DFT results

[r²SCAN] trigonal VW₃CN₃ [P3m1], (11-20) surface plane, 7.1 Å film: mean distance to the nearest neighbour = 2.068 Å, distance between the film's outermost nuclei = 5.550 Å, shortest distance between two atoms = 1.949 Å
[HSE] Rb2TaF2Br4 [C2/m]: density of states within about 0.4 eV of the Fermi level = 0.288 states/eV per atom
[HSE] orthorhombic silver aluminum oxide [Pna2₁], Co on the Ag site (Co_Ag), 1 in 8 (remark: doubtful: the moment doesn't fit the electron count, so bands are partly filled on this k-mesh): theoretical widest gap near the Fermi level = 1.984 eV, theoretical gap between filled and empty levels = 0.000 eV, net spin moment of the cell = 2.499 μB, largest spin moment on one atom = 2.708 μB [observed: undoped AgAlO2 (Pna21): band gap 2.8 eV (powder)]
[PET-OMat-S (machine-learned potential)] Al3Ga3S6TeSe2 [Cm]: formation energy = -0.75 eV/atom
[rev-vdW-DF2] monoclinic HfPdSi [P2₁/m], (010) surface plane, 7.8 Å film: density of states within about 0.2 eV of the Fermi level = 0.539 states/eV per atom
[HSE] rhombohedral potassium hexafluorobromate [R-3m], (11-20) surface plane, 3.8 Å film: theoretical smallest direct gap = 5.321 eV
[DFT-LDA] LaNi6Si4 [P-6m2], Bi substituting for Si (9-fold site), 1 in 12 (remark: doubtful: it includes the strain energy of another functional's geometry): substitution energy = 2.69 eV
[PET-OMat-S (machine-learned potential)] trigonal CsTlZn₂Sb₂ [P-3m1]: shear modulus (Hill average) = 14.56 GPa, Young's modulus (Hill average) = 35.90 GPa, elastic constant C11 = 61.14 GPa, elastic constant C12 = 18.20 GPa, elastic constant C13 = 10.98 GPa, elastic constant C33 = 23.54 GPa
[HISS] cubic MnFeNiGa [F-43m]: density of states within about 0.2 eV of the Fermi level = 0.579 states/eV per atom, spin polarisation near the Fermi level = -56.21 %, largest spin moment on one atom = 3.871 μB
[PET-MAD-S 1.6 (machine-learned potential)] rhombohedral InGa₃N₂Sb₂ [R3m], (11-20) surface plane, 7.6 Å film: surface energy = 0.09 J/m2
[r2SCAN+D3(BJ)-ATM] tetragonal NbPd₈ [I4/mmm], (100) surface plane, 12.4 Å film: work function = 4.71 eV
[HSE] Y₂PtIn, film, in (110) orientation,, about 10 Å thick (on the ordered crystal's own axes), with Cd for the outermost In: theoretical band gap = 0.00 eV
[rev-vdW-DF2] monoclinic InGa₂S₄ [Pm]: volume = 20.5 Å³/atom
[rev-vdW-DF2] monoclinic Pt₄Se₆TeS [Cm]: density of states within about 0.4 eV of the Fermi level = 0.309 states/eV per atom, energy of mixing from Pt2Se3Te and Pt2Se3S in the C2/m structure = 3.013 meV/atom
[GGA-PBEsol] YbRu₂Si₂, film, in (100) orientation,, about 8 Å thick, with Co for the outermost Ru: work function = 4.27 eV
[HSEsol] rhombohedral LaH₂I [R-3m], 2D form, 1 layer: theoretical band gap = 2.91 eV